First-principles data

1. TiMoSi (Pnma), neutral Mo-on-Si antisite, 24-atom host supercell: DFT-PBEsol density of electronic states g(E) within roughly 0.4 eV on either side of the Fermi level 0.639 states/eV per atom
2. CaMg8Al4 (C2/m): DFT-PBEsol density of electronic states g(E) within roughly 0.4 eV on either side of the Fermi level 0.404 states/eV per atom
3. Cu11SbAs4Se16 (P1): HISS density of electronic states g(E) within roughly 0.4 eV on either side of the Fermi level 0.220 states/eV per atom
4. MgMoF6 (R-3), neutral Mg vacancy, 32-atom host supercell: MGGAC density of electronic states g(E) within roughly 0.4 eV on either side of the Fermi level 0.387 states/eV per atom, spin polarization P close to the Fermi level 99.92 %, total spin magnetic moment of the cell 6.001 μ_B, maximum local spin moment 1.895 μ_B
5. ZrNbW4 (F-43m), Hf substituting for Zr, 1 in 4: DFT-PBEsol density of electronic states g(E) within roughly 0.4 eV on either side of the Fermi level 0.610 states/eV per atom
6. D0c Pt3Al, Co dopant on an Al site, 1 out of 8: DFT-PBEsol density of electronic states g(E) within roughly 0.4 eV on either side of the Fermi level 0.686 states/eV per atom, spin polarization P close to the Fermi level -15.69 %, maximum local spin moment 2.255 μ_B
7. Sn6GeSi5 (Pm), Ga dopant on a Si site (site 3 of 5), 1 out of 10: DFT-PBEsol density of electronic states g(E) within roughly 0.4 eV on either side of the Fermi level 0.163 states/eV per atom
8. UPdIn (P-62m): HSE12 density of electronic states g(E) within roughly 0.4 eV on either side of the Fermi level 0.406 states/eV per atom, spin polarization P close to the Fermi level 8.16 %, maximum local spin moment 2.046 μ_B; vs expt.: ordered moment 1.5 μB (for U)
9. Cr3B2 (P4/mbm), neutral Cr-on-B antisite, 30-atom host supercell: DFT-PBEsol density of electronic states g(E) within roughly 0.4 eV on either side of the Fermi level 0.748 states/eV per atom
10. MgCu2O3 (Pmmn), N dopant on an O site (4-fold site), 1 out of 24: DFT-HSE06 density of electronic states g(E) within roughly 0.4 eV on either side of the Fermi level 0.192 states/eV per atom
11. V3Ta2NbC6 (P4mm), neutral Ta vacancy (site 2 of 2), 48-atom host supercell: DFT-PBEsol density of electronic states g(E) within roughly 0.4 eV on either side of the Fermi level 0.463 states/eV per atom
12. ordered Ba0.75Sr0.25Mg (P4/mmm), neutral Mg vacancy (14-fold site), 32-atom host supercell: r2SCAN+rVV10+SOC density of electronic states g(E) within roughly 0.4 eV on either side of the Fermi level 0.959 states/eV per atom
13. Zr3Pd4 (R-3): r2SCAN+rVV10 density of electronic states g(E) within roughly 0.4 eV on either side of the Fermi level 0.701 states/eV per atom
14. CoRh2S4 (Fd-3m): BEEF-vdW density of electronic states g(E) within roughly 0.4 eV on either side of the Fermi level 0.640 states/eV per atom
15. ZrTaNbN (P4/nmm): r2SCAN+D3(BJ)-ATM density of electronic states g(E) within roughly 0.4 eV on either side of the Fermi level 0.635 states/eV per atom, mixing enthalpy with respect to P4/nmm ZrNb2N and P4/nmm ZrTa2N -0.649 meV atom⁻¹
16. CsCl-type YAg: DFT-r2SCAN density of electronic states g(E) within roughly 0.4 eV on either side of the Fermi level 0.694 states/eV per atom
17. Pd6CuBi (P4/mmm), neutral Pd vacancy (next to 4 Cu and 8 Pd), 32-atom host supercell: r2SCAN+SOC density of electronic states g(E) within roughly 0.4 eV on either side of the Fermi level 0.835 states/eV per atom
18. Ta2WVS8 (P3m1): rVV10 density of electronic states g(E) within roughly 0.4 eV on either side of the Fermi level 0.447 states/eV per atom, spin polarization P close to the Fermi level -11.12 %, maximum local spin moment 0.860 μ_B
19. SrAu3Ge (C2/m): WC density of electronic states g(E) within roughly 0.4 eV on either side of the Fermi level 0.373 states/eV per atom
20. Nb4Mo3Rh (Pmmm), Hf dopant on a Nb site (next to 4 Mo and 4 Rh), 1 out of 16: DFT-PBEsol density of electronic states g(E) within roughly 0.4 eV on either side of the Fermi level 0.663 states/eV per atom
21. Ti4CoGe3 (I4/mcm): r2SCAN+rVV10 density of electronic states g(E) within roughly 0.4 eV on either side of the Fermi level 0.903 states/eV per atom
22. ZnGa5O8 (I-4m2), neutral Ga vacancy (4-fold site), 28-atom host supercell: DFT-PBEsol (remark: doubtful: it relaxed to a cell whose proportions differ from the given one's by over 8%) density of electronic states g(E) within roughly 0.4 eV on either side of the Fermi level 0.333 states/eV per atom
23. PtCd2Ag2 (Cm): SOGGA density of electronic states g(E) within roughly 0.4 eV on either side of the Fermi level 0.324 states/eV per atom
24. LaTi2Rh2 (I4/mmm): DFT-HSE06 density of electronic states g(E) within roughly 0.4 eV on either side of the Fermi level 0.742 states/eV per atom
25. LaPtGe3 (P2/m), Al substituting for Ge (site 2 of 3), 8.33% Al: HISS density of electronic states g(E) within roughly 0.4 eV on either side of the Fermi level 0.254 states/eV per atom
26. La2PtPdP2 (P-6m2), neutral La vacancy, 24-atom host supercell: DFT-r2SCAN density of electronic states g(E) within roughly 0.4 eV on either side of the Fermi level 0.315 states/eV per atom
27. Sc5Ni2Sn (Fmmm): BLYP density of electronic states g(E) within roughly 0.4 eV on either side of the Fermi level 1.186 states/eV per atom
28. ScZn2Ga (P4/mmm), Ge dopant on a Ga site, Ge doping level: 25%: r2SCAN+SOC density of electronic states g(E) within roughly 0.4 eV on either side of the Fermi level 0.424 states/eV per atom
29. MoRu5 (P-6m2), W dopant on a Mo site, W doping level: 25%: DFT (LDA) density of electronic states g(E) within roughly 0.4 eV on either side of the Fermi level 0.908 states/eV per atom
30. Ca2MgPt4Al3 (P-4m2), neutral Ca vacancy, 40-atom host supercell: DFT-HSE06 density of electronic states g(E) within roughly 0.4 eV on either side of the Fermi level 0.299 states/eV per atom
31. La2Ni2GeSi (P4mm), neutral Ni-on-Ge antisite, 24-atom host supercell: HSE12 density of electronic states g(E) within roughly 0.4 eV on either side of the Fermi level 0.479 states/eV per atom
32. TaCu3 (P4/mmm): r2SCAN+rVV10 density of electronic states g(E) within roughly 0.4 eV on either side of the Fermi level 0.562 states/eV per atom